Computed values

With MACE-MPA-0 (machine-learned potential), we obtain for rock-salt cadmium(II) telluride (remark: without LO-TO splitting) a top optical phonon of 50 cm-1. When CdTe (F-43m) is measured, the highest zone-centre phonon is 141 cm⁻¹ (Raman scattering).
With PET-OMat-S (machine-learned potential), we obtain for AlSbFe2O6 in R3 (remark: without LO-TO splitting) a top optical phonon of 684 cm-1.
Calculations on Ni3Cu3Sn2 in Pm with PET-OMat-S (machine-learned potential) (remark: without LO-TO splitting) yield a top optical phonon of 233 cm-1.
With GGA-PBEsol, we obtain for IrSi2 in Fm-3m ([001] axis strained uniaxially by +1.2%) (remark: without LO-TO splitting) a top optical phonon of 319 cm-1.
Calculations on KInS2 in R-3m ((0001)-plane biaxial strain: -0.75%) with GGA-PBEsol (remark: without LO-TO splitting) yield a top optical phonon of 285 cm-1.
Calculations on Ga2AlAs2Sb in Imm2 (-2.25% uniaxial strain along [100]) with GGA-PBEsol (remark: without LO-TO splitting) yield a top optical phonon of 362 cm-1.
Calculations on hexagonal delafossite ScCuO2 ((10-10)-plane biaxial strain: +1.2%) with PET-OMat-S+D3(BJ) (machine-learned potential) (remark: without LO-TO splitting) yield a top optical phonon of 712 cm-1.
Calculations on CaMn2PAs in I4mm with MACE-MPA-0 (machine-learned potential) (remark: doubtful: it relaxed to a cell whose proportions differ from the given one's by over 8%; without LO-TO splitting) yield a top optical phonon of 342 cm-1.